DFT results

(112̄0)-oriented InCdSbSe surface in R3m, #160, 9.0 Å thick | r²SCAN | conduction band minimum below the vacuum level 3.9 eV
RhCaGe₂ in C2/m, #12, neutral Ge antisite on the Rh site (GeRh), vs. pure elements, 32 atoms/cell | PET-OMAD-S (machine-learned potential) | defect formation enthalpy ΔH_f 1.2 eV
TiZrSe₄ in P2/m, #10, substitutional Ga on the Ti site (GaTi), 1 of 4 replaced | vdW-DF-cx | DOS within ~0.4 eV of E_F 0.263 states/eV per atom
(101̄0)-oriented NiCoAs surface in P6̄2m, #189, 20.8 Å thick | r²SCAN | surface formation energy 1.6 J m-2
ZnNi₂Mn in P4/mmm, #123, neutral vacant Ni site (VNi), vs. pure elements, 32 atoms/cell | r²SCAN | defect formation enthalpy ΔH_f 1.4 eV
RhV in Cmmm, #65 | GGA-PBEsol | atomic volume 13 A^3/atom [measured: RhV (P4/mmm): volume 13.58 Å³/atom (diffraction)]
(112̄0)-oriented Ni₂RhBa₂ surface in R3̄m, #166, 6.3 Å thick | GGA-PBEsol | average distance from each atom to its closest neighbor 2.507 Å | film thickness t from the outermost nuclear positions 4.818 Å | minimum interatomic distance 2.399 Å
Bi₃Sn₃Cu₅Au in P3m1, #156, neutral vacant Sn site (VSn) (site 2 of 3), vs. pure elements, 36 atoms/cell | GGA-PBEsol | defect formation enthalpy ΔH_f 1.6 eV
(001)-oriented Sn₂RhLa surface in Cmcm, #63, 4.6 Å thick | rev-vdW-DF2 | DOS within ~0.2 eV of E_F 0.861 states/eV per atom
(100)-oriented Rh₄Ir₅ surface in I4/mmm, #139, 4.0 Å thick | r²SCAN | work function Φ 4.4 eV
Nb7V in I4/mmm, neutral Nb vacancy (next to 12 Nb and 2 V), 32-atom cell | r²SCAN | maximum change in position of a host atom 0.138 Å
Bi₂SnY₄ in I4̄2d, #122, neutral interstitial Y (Yᵢ), 28-site supercell | HSE12 | DOS within ~0.4 eV of E_F 0.690 states/eV per atom
MgVO3 in Cmcm | RS-DDH | theoretical maximum gap around the Fermi energy 5.093 eV | theoretical energy gap between occupied and unoccupied states 5.093 eV | largest atomic spin magnetic moment 1.018 μB
(101)-oriented Al₃ZnRu₂ surface in P4/mmm, #123, 11.7 Å thick | optB86b-vdW | work function Φ 4.1 eV
L12 Pd₃V, substitutional Ag on the vanadium site (Ag_V), 1 of 8 replaced | r²SCAN | DOS within ~0.4 eV of E_F 0.896 states/eV per atom | spin polarization ratio near the Fermi energy 45.91 % | largest atomic spin magnetic moment 1.771 μB
K2Sb2SeTe3 in P1 | HSE | theoretical maximum gap around the Fermi energy 1.540 eV | theoretical energy gap between occupied and unoccupied states 1.540 eV
La₅As₄S in Fmmm, #69, substitutional Bi on the As site (BiAs) (site 1 of 2), 1 of 12 replaced | GGA-PBEsol | energy of substitution 1.5 eV
(001)-oriented Ni₆Fe₅Ge surface in Immm, #71, 5.2 Å thick | GGA-PBEsol | average distance from each atom to its closest neighbor 2.447 Å | film thickness t from the outermost nuclear positions 3.708 Å | minimum interatomic distance 2.422 Å
NiCoY₂B₂N₂ in P4̄m2, #115, neutral vacant Y site (VY), 32-site supercell | r²SCAN+rVV10 | DOS within ~0.4 eV of E_F 0.208 states/eV per atom
TiNbCo5Al in Pmm2 | r²SCAN | lattice parameter along the a axis 3.415 Å | unit cell dimension b 3.717 Å | c-axis lattice parameter 7.529 Å
(100)-oriented Sn₃RuSr surface in I4mm, #107, 7.2 Å thick | GGA-PBEsol | work function Φ 4.0 eV
(101̄0)-oriented Sn₂Al₃RhY₃ surface in P6̄2m, #189, 6.2 Å thick | vdW-DF3-opt2 (remark: doubtful: it includes the strain energy of another functional's geometry) | surface formation energy 1.2 J m-2
TaSrNO₂ in P4mm, #99, neutral vacant Ta site (VTa), 30-site supercell | r²SCAN (remark: doubtful: the moment doesn't fit the electron count, so bands are partly filled on this k-mesh) | total magnetization of the cell 4.096 μB | largest atomic spin magnetic moment 1.750 μB
GaZnMgPN₄ in Pc, #7 | DD-r²SCANH+SOC | theoretical E_g 4.6 eV